Cs<sub>2</sub>BaSrBr<sub>6</sub> [No. 14] was studied in r2SCAN, where its formation energy from the elements equals -2.30 eV per atom.
Re3MnIr4 [Pmm2] was studied in r2SCAN, from the Fermi surface, where its mean plasma frequency equals 3.37 eV.
BaSr<sub>4</sub>Sc<sub>10</sub>Zr<sub>10</sub>Sb<sub>10</sub>S<sub>5</sub> [No. 87] was studied in r2SCAN, where its mean atomic volume equals 24.4 Å3/atom.
Within r2SCAN, a neutral N vacancy in KHf2N3 [P63/mmc] is found to have a net magnetic moment of the vacancy supercell relative to the pristine supercell of 0.95 μB.
Within r2SCAN+rVV10, LuTaOs<sub>2</sub>(110) [No. 225] is found to have an electron work function of 4.37 eV.
Zr<sub>3</sub>Al(112) [No. 139] was studied in r2SCAN, where its electron work function equals 4.14 eV.
SmNiO3 [R-3] was studied in HSE06 (remark: 4f moments left out), where its net spin moment equals 0.20 μB/atom.
Within r2SCAN+U, La<sub>23</sub>GdCu<sub>7</sub>AuO<sub>48</sub> [No. 1] is found to have a modulus of rigidity of 51 GPa.
Experimentally, Dy3Ni6Al2 (Im-3m) has a volume of 16.12 Å³/atom (diffraction). Within r2SCAN, Dy<sub>3</sub>Ni<sub>6</sub>Al<sub>2</sub> [No. 229] is found to have a mean atomic volume of 15.7 Å3/atom.
Ag2SeS [I-42d] was studied in r2SCAN, where its formation energy from the elements equals 0.10 eV per atom.
Within r2SCAN, Ir<sub>2</sub>Cd<sub>3</sub> [No. 213] is found to have a density of 13.65 g/cm^3, an energy relative to the most stable decomposition products of 127 meV/atom, a cohesive energy of 3.44 eV per atom and a density of states at the Fermi level of 0.69 per eV per atom.
CaRuGe [No. 129] was studied in r2SCAN, where its mean atomic volume equals 20.6 Å3/atom.
SrCuAuO<sub>4</sub> [No. 15] was studied in HSE06, where its theoretical min. direct gap equals 2.42 eV, its density equals 7.53 g/cm^3 and its energy relative to the most stable decomposition products equals 19 meV/atom.
Cs<sub>2</sub>NaLi<sub>4</sub>SbTe<sub>2</sub>(100) [No. 129] was studied in HSE06, as a correction to r2SCAN+rVV10 (remark: a learned potential puts a cut that couldn't be used 0.23 J/m² lower), where its ionization energy (HSE06) equals 3.45 eV and its HSE06 electron affinity of the most stable surface equals 1.66 eV.
LiNi6In13 [I-4m2] was studied in r2SCAN, where its net spin moment equals 0.00 μB/atom.
Within r2SCAN with independent particles and HSE06's gap, at 589 nm, SrZnO2 [Pnma] (gap: HSE06, wavelength: 589, thickness: 500) is found to have a sub-direct-gap refractive index n(589 nm) of 1.94 and a Δn at 589 nm (for hν < direct E<sub>g</sub>) of 0.038.
Within derived from HSE06, and from the study of a defect (r2SCAN, against HSE06's band edges), Cr on Ge's site in SrGe4O9 [P321] is found to have a depth of the Cr acceptor level from the nearest band edge of 1.35 eV.
Within r2SCAN+rVV10, RbTi<sub>6</sub>Cl<sub>7</sub> [No. 143] is found to have a net spin moment of 0.00 μB/atom.
Within HSE06, Ba<sub>2</sub>PaAs<sub>3</sub> [No. 12] is found to have a theoretical bandgap of 1.17 eV.
Within RPA, on RPBE's structures, the (011) surface of NiIrGe2 [P21/m] (sites: 2) is found to have a RPA adsorption energy of H of -0.30 eV.
Within r2SCAN, titanium monosulphide [No. 187] is found to have a bulk modulus of 149 GPa.
Pb<sub>3</sub>CdS<sub>4</sub> [No. 12] was studied in DD-r2SCANH with spin-orbit coupling, where its minimum direct energy gap less the fundamental gap with the dielectric-dependent hybrid DD-r²SCANH equals 0.25 eV.
As measured, Ca2ZnN2 (I4/mmm) has a volume of 16.26 Å³/atom (diffraction). Within r2SCAN+rVV10, Ca<sub>2</sub>ZnN<sub>2</sub> [No. 139] is found to have a mean atomic volume of 15.8 Å3/atom.
Within r2SCAN, the (100) surface of Na6Bi2O [C2/m] (remark: on (100), next to Na and O) is found to have a kinetic barrier to dissociative adsorption of H<sub>2</sub> gas with the r2SCAN meta-GGA of 0.24 eV, a transition-state (TS) energy for H<sub>2</sub> splitting at the r2SCAN level of 0.24 eV and an energy of dissociatively adsorbed H<sub>2</sub> with adjacent fragments, using the r²SCAN functional of -0.35 eV.
NiAs-type aluminium arsenide [No. 194] was studied in r2SCAN+rVV10, where its net spin moment equals 0.00 μB/atom.
As measured, Lu2S3 (R-3c) has a band gap of 3.2 eV. lutetium sesquisulfide [No. 166] was studied in HSE06, where its theoretical bandgap equals 3.10 eV.
Experiment gives LaBiOS2 (P4/nmm) a band gap of 1.1 eV (layered BiS2-type, ceramic, 300 K, ultraviolet photoemission). Within G0W0 with spin-orbit coupling, tetragonal LaBiOS<sub>2</sub> is found to have a theoretical bandgap of 0.83 eV.
Within r2SCAN, Fe3AlSi2 [P4/mmm] is found to have a formation energy from the elements of -0.27 eV per atom.
Within HSE06, Ga<sub>2</sub>Cr(BO<sub>3</sub>)<sub>3</sub> [No. 15] is found to have a theoretical bandgap of 4.71 eV.
Cs<sub>6</sub>W<sub>2</sub>O<sub>9</sub> [No. 225] was studied in r2SCAN, where its formation energy from the elements equals -2.15 eV per atom.
Sr<sub>3</sub>P<sub>2</sub>H<sub>4</sub> [No. 166] was studied in derived from HSE06, and from the study of doping limits (r2SCAN+rVV10, against HSE06's band edges), where its Fermi energy range ΔE<sub>F</sub> between the two doping limits equals 0.52 eV.
Ta8CsSi8N20 [P-6m2, No. 187] was studied in r2SCAN+rVV10, where its mean atomic volume equals 12.6 Å3/atom.